B1 KF was studied in PBE+D3 (remark: without LO-TO splitting), where its top zone-centre optical mode equals 183 cm^-1. When it is measured, the highest zone-centre phonon is 185.8 cm⁻¹. Within rVV10, SnNb₂C MAX phase is found to have a C33 of 242 GPa, a C44 of 93.4 GPa and a C66 of 74.1 GPa. Within PBE+D3, Ti₂Yb₂O₇ in Fd3̄m, #227 is found to have an a-axis lattice constant of 10.050 angstrom. Experiment gives it a = 10.003 Å (cubic pyrochlore, 15 K, neutron powder diffraction). cubic ScN was studied in r2SCAN0, where its calculated Eg^dir equals 2.96 eV. Experimentally, ScN (Fm-3m) has a smallest direct gap of 2.1 eV (rock-salt). Within GGA-PBEsol, RbYTe₂O₆ in Pnma, #62 is found to have an E_f of -1.9 eV per atom. Sn₅Ba in P6/mmm, #191 was studied in optB88-vdW, where its E_f equals -0.3 eV per atom. CoCO3 in R-3c was studied in HSE, where its bulk modulus B0 equals 128 GPa. Experimentally, it has a bulk modulus of 125 GPa. rock-salt RbI in Fm-3m (on the r2SCAN+rVV10 structure) was studied in AFQMC (remark: in a supercell of 8 atoms, carried to the infinite crystal by the RPA), where its average volume per atom equals 48 Å^3/atom. In experiments on it, the volume is 49.21 Å³/atom (diffraction). monoclinic TlGaSe2 in C2/c was studied in HSE, where its calculated Eg^dir equals 2.18 eV. SbSeI in Pnma was studied in r2SCANh (remark: the highest polar mode's), where its TO phonon wavenumber at the Brillouin zone centre equals 228 cm^-1. Within optB88-vdW, trigonal ZrLi₂F₆ (remark: without LO-TO splitting) is found to have a top zone-centre optical mode of 566 cm^-1. chiolite (Al₃Na₅F₁₄) was studied in r²SCAN, where its E_f equals -3.5 eV per atom. As measured, it has a formation enthalpy of -7580 kJ/mol (298 K, thermochemical tables).